* In4PAs2Sb (space group Cm): PBE E_form -0.20 eV per atom
* LaLuIn2O6 (space group #121): SevenNet-l3i5 (machine-learned potential) atomic volume 13.7 Å³/atom
* CsAuC2N2 (space group #148): PBE0@PBE calculated energy gap 5.50 eV
* Ga5AlN6 (space group #8), under biaxial strain of -3% in the (001) plane: PBE cell length a 11.45 Å, unit-cell parameter b 3.107 Å, c lattice constant 7.755 Å, volumetric mass density 5.722 g/cm³, average nearest-neighbor distance 1.920 Å, shortest Al nearest-neighbour distance 1.887 Å
* Nd3Co2Ge3 (space group #63): PBE cell length a 4.249 Å, unit-cell parameter b 11.00 Å, c lattice constant 14.31 Å
* YScAl2N4 (space group #10): LDA (remark: without LO-TO splitting) top zone-centre optical mode 692 cm⁻¹
* ordered In0.5Ga0.5As (space group #156): PBE atomic volume 26.7 Å³/atom
* rock salt HfN (space group #225): RPBE+SOC bulk modulus B 251 GPa; vs experimental value: bulk modulus 306 GPa (rock salt, from single-crystal elastic constants)
* YScAlN3 (space group #156): PBE electron effective mass 0.29 mₑ
* ordered Ga0.5Al0.5N (space group #156): PBE atomic volume 11.3 Å³/atom
* TlNbC2 (space group P63mc): PBEsol calculated minimum vertical band gap 0.452 eV
* Sn2GeTe3 (space group #164): PBE atomic volume 30.8 Å³/atom
* Mg3Zn5O8 (space group P3m1), P3m1 order with 12% unlike pairs: HSE06 calculated energy gap 2.87 eV
* CoPt3GeSi3 (space group #6), under biaxial strain of +2% in the (010) plane: PBE atomic volume 15.0 Å³/atom
* ilmenite ZnSnO3: PBEsol volumetric mass density 6.776 g/cm³, average nearest-neighbor distance 2.031 Å, cell length a 5.302 Å, Zn-site bond length averaged over the 6 nearest neighbours 2.153 Å; vs experimental value: a = 5.284, c = 14.091 Å (ilmenite, powder X-ray diffraction)
* HfSnS2Se2 (space group P3m1), -2.25% uniaxial strain along [11-20], other dimensions held: rVV10 lowest optical-branch frequency at the BZ center (negative for an imaginary mode) 19.37 cm⁻¹
* Ag2IBr (space group Imm2): PBE volumetric mass density 6.478 g/cm³, average nearest-neighbor distance 2.932 Å, cell length a 6.014 Å, unit-cell parameter b 6.033 Å, c lattice constant 23.88 Å
* CrSi2 (space group #181), -1.2% strain applied along the [0001] axis: rSCAN hole effective mass (harmonic mean over directions) 1.140 mₑ, strain energy 2.206 meV per atom, uniaxial normal stress (compression negative) -4.878 GPa; vs experimental value: unstrained CrSi2 (C40, P6222): hole mass 5 m_e (density-of-states, approximate)
* ordered Ge0.875Sn0.125 (space group #156): PET-OMat-S (machine-learned potential) E_form 0.03 eV per atom
* TaRuRhCo (space group Pmmm), +3% uniaxial strain along [010], other dimensions held: PET-OMat-S (machine-learned potential) (remark: without LO-TO splitting) top zone-centre optical mode 205 cm⁻¹
* HfS2, isolated sheet: HSE06@PBE E_vac − E_CBM 4.72 eV
* Ba3ZrHf2O9 (space group #123): SevenNet-0 (machine-learned potential) bulk modulus B 159 GPa
* LiAuF6 (space group #148), +1.6% equibiaxial strain in (0001), other strain components zero: r2SCAN strain energy 0.882 meV per atom, average in-plane normal stress (+ tensile, − compressive) 0.673 GPa
* ordered Mo0.25W0.75Te2 (space group #44): rev-vdW-DF2 atomic volume 25.4 Å³/atom
* BP (space group R-3m): PBE+D3(BJ) electron effective mass 0.35 mₑ; vs experimental value: BP (zincblende, F-43m): electron mass 0.67 m_e (300 K)
* ordered Cd0.5Zn0.5S (space group #156): PET-MAD-S 1.6 (machine-learned potential) (remark: without LO-TO splitting) top zone-centre optical mode 328 cm⁻¹
* NbVSiGe (space group #47): PET-MAD-S 1.6 (machine-learned potential) atomic volume 15.1 Å³/atom
* KFe2As2 (space group #139), -1.5% strain applied along the [110] axis: MACE-MPA-0 (machine-learned potential) atomic volume 19.8 Å³/atom
* InGaSe3 (space group #161): PBE atomic volume 24.5 Å³/atom
* ordered Mg0.25Zn0.75S (space group #6), +2.4% [010] uniaxial strain, lateral dimensions fixed: HSE06@PBE calculated energy gap 3.45 eV; vs experimental value: Mg0.25Zn0.75S (alloy, P63mc): band gap 3.95 eV (film, 300 K, optical transmission)
* VS2, sheet: LDA WF 5.65 eV
* TiVO4 (space group #44): SCAN (remark: doubtful: it includes the strain energy of another functional's geometry) E − E(I-4m2) -16.53 meV per atom